Calculations on Hg3MgSe2Te2 (No. 35) with r²SCAN+D4 yield a calculated widest gap near the Fermi level of 0.292 eV and a calculated gap between filled and empty levels of 0.292 eV.
With HSE12, we obtain for a Sn substitutional on Co in double perovskite CoNbO6Sr2 (No. 225) (substitution level 1/4) (remark: doubtful: the run may have ended in a false, metastable or unconverged electronic or spin state) a calculated widest gap near the Fermi level of 2.843 eV, a calculated gap between filled and empty levels of 0.000 eV, a net spin moment of the cell of 7 μB and a largest spin moment on one atom of 2.457 μB.
With PBEsol, we obtain for a neutral Zn vacancy in rock-salt OZn (No. 225) (32-atom supercell) a calculated widest gap near the Fermi level of 1.013 eV and a calculated gap between filled and empty levels of 0.000 eV. In the lab, undoped OZn (P63mc) shows a band gap of 3.34 eV.
With N12-SX, we obtain for Cr substituting for Ti (site 1 of 2) in hexagonal BaTiO3 (P63/mmc) (1 in 6) (remark: doubtful) a calculated widest gap near the Fermi level of 1.978 eV. As measured, undoped BaTiO3 (perovskite, P4mm) has a band gap of 3.3 eV (approximate).
Calculations on a Hf substitutional on Ta (site 2 of 2) in calciotantite (CaO11Ta4) (substitution level 1/8) with r²SCAN+D3(BJ) yield a calculated widest gap near the Fermi level of 3.332 eV and a calculated gap between filled and empty levels of 0.537 eV. In experiments on undoped CaO11Ta4 (P6322), the band gap is 4.4 eV (powder).
Calculations on a Sb substitutional on P (next to 2 Al and 2 B) in AlAsB2P2 (No. 5) (substitution level 1/12) with MGGAC yield a calculated widest gap near the Fermi level of 1.219 eV and a calculated gap between filled and empty levels of 1.219 eV.
With HSE06, we obtain for neutral Mg on the Rh site in Mg-Zr-Rh-In compound MgZrRhIn (No. 216) (32-atom supercell) a calculated widest gap near the Fermi level of 0.407 eV and a calculated gap between filled and empty levels of 0.000 eV.
With LDA, we obtain for the sodium niobium oxide NaNb3O8 (No. 59) a calculated widest gap near the Fermi level of 2.532 eV and a calculated gap between filled and empty levels of 2.532 eV.
Calculations on a Cu substitutional on Zn (site 6 of 8) in S3Te5Zn8 (No. 6) (substitution level 1/16) with SG4 yield a calculated widest gap near the Fermi level of 0.345 eV and a calculated gap between filled and empty levels of 0.000 eV.
With HISS, we obtain for a neutral N vacancy (site 5 of 8) in GaAl4B3N8 (Cm) (48-atom cell) a calculated widest gap near the Fermi level of 2.519 eV, a calculated gap between filled and empty levels of 1.801 eV, a net spin moment of the cell of 1 μB and a largest spin moment on one atom of 0.062 μB.
Calculations on a Bi substitutional on Se (site 2 of 2) in Cd2SSe3Zn2 (No. 38) (substitution level 1/12) with HSE06 yield a calculated widest gap near the Fermi level of 0.611 eV, a calculated gap between filled and empty levels of 0.611 eV, a net spin moment of the cell of 1 μB and a largest spin moment on one atom of 0.245 μB.
Calculations on the strontium cadmium phosphide Sr3Cd2P4 (No. 12) with HSE06 yield a calculated widest gap near the Fermi level of 0.299 eV and a calculated gap between filled and empty levels of 0.299 eV.
Calculations on the cesium yttrium fluoride Cs3YF6 (No. 2) with HSE06 yield a calculated widest gap near the Fermi level of 8.049 eV and a calculated gap between filled and empty levels of 8.049 eV.
With HSE03, we obtain for a neutral O vacancy (site 2 of 3) in CaMoO5Si (No. 15) (32-atom supercell) (remark: doubtful) a calculated widest gap near the Fermi level of 0.770 eV.
Calculations on Sr2BN2F (Pnma) with HSE06 yield a calculated widest gap near the Fermi level of 3.764 eV and a calculated gap between filled and empty levels of 3.764 eV.
Calculations on a Si substitutional on Ge in GePdS3 (No. 12) (substitution level 1/6) with LDA yield a calculated widest gap near the Fermi level of 1.019 eV and a calculated gap between filled and empty levels of 1.019 eV.
With DD-PBE0, we obtain for a Si substitutional on N (next to 3 Mg and 2 Ta) in magnesium tantalum nitride Mg2TaN3 (No. 15) (substitution level 1/24) (remark: doubtful) a calculated widest gap near the Fermi level of 1.112 eV.
Calculations on a Li substitutional on Mg (site 1 of 2) in magnesium cadmium zinc telluride Mg2Cd3ZnTe6 (No. 8) (25% Li doping) with PBEsol+D3 (remark: doubtful: the k-mesh, or the interpolation on it, may be too coarse) yield a calculated widest gap near the Fermi level of 1.153 eV.
With PBEsol, we obtain for a neutral O interstitial in KRhTe2 (R-3m) (28-atom cell) a calculated widest gap near the Fermi level of 0.566 eV and a calculated gap between filled and empty levels of 0.566 eV.
With HSE06, we obtain for Mg2YBiO6 (R3) a calculated widest gap near the Fermi level of 3.575 eV and a calculated gap between filled and empty levels of 3.405 eV.
With HISS, we obtain for Ge substituting for Sn in Sr2SnO4 (P42/ncm) (1 in 4) (remark: doubtful) a calculated widest gap near the Fermi level of 5.808 eV and a calculated gap between filled and empty levels of 5.808 eV. Measurements on undoped Sr2SnO4 (Cmce) find an optical gap of 4.6 eV (roughly, at an unstated temperature, by optical absorption).
Calculations on CuPbAsS3 (Pmn21) with HSE06 yield a calculated widest gap near the Fermi level of 1.747 eV and a calculated gap between filled and empty levels of 1.747 eV. Experimentally, it has a band gap of 1.33 eV (295 K).
With DSH, we obtain for a neutral Ba vacancy in BaHLiO (No. 129) (32-atom supercell) (remark: doubtful) a calculated widest gap near the Fermi level of 3.191 eV and a net spin moment of the cell of 2 μB.
With r2SCAN, we obtain for a Rh substitutional on Hf in tetragonal HfO3Sr (substitution level 1/6) a calculated widest gap near the Fermi level of 1.518 eV and a calculated gap between filled and empty levels of 0.000 eV. In the lab, undoped HfO3Sr (cubic perovskite, Pm-3m) shows a band gap of 6.1 eV.